First-principles data

With SevenNet-0 (machine-learned potential), we obtain for potassium chromite (KCrO₂) in C2/m a frequency of the highest optical mode at Γ in the computed cell of 511.4 cm⁻¹. Measurements on Al2Ru (Fddd) find a band gap of 0.3 eV (polycrystal, 95% dense, Arrhenius fit of resistivity above 500 K). With PBEsol, we obtain for Al₂Ru in Fm-3m a computed energy gap of 0.00 eV. Calculations on sinoite (disilicon dinitride oxide) with PBE yield a largest O–ligand distance in the first coordination shell of 1.639 Å. Calculations on a sheet of NbSnTe4 with RPBE yield a work function of 4.99 eV. Experimentally, unstrained AlPO4 (P3121) has a volume of 12.89 Å³/atom (diffraction). Calculations on berlinite (aluminium phosphate) in P3₂21 (under uniaxial strain of -3% in the [11-20] direction) with PBEsol yield an atomic volume of 12.9 Å³/atom. Calculations on GaAlN2 in P-6m2 with PBEsol yield a lowest zone-center optical phonon frequency (negative if imaginary) of -287.9 cm⁻¹. Calculations on Cs₂TlVF₆ in Fm-3m with PBE yield a degree of spin polarisation around EF of 100 % and a max. atomic spin moment ms of 1.854 μ_B. With PBE, we obtain for ordered Hf₀.₅Zr₀.₅O₂ in I4₁/a (remark: doubtful: it includes the strain energy of another functional's geometry) a total-energy difference E − E_R-3m of -33.28 meV atom⁻¹.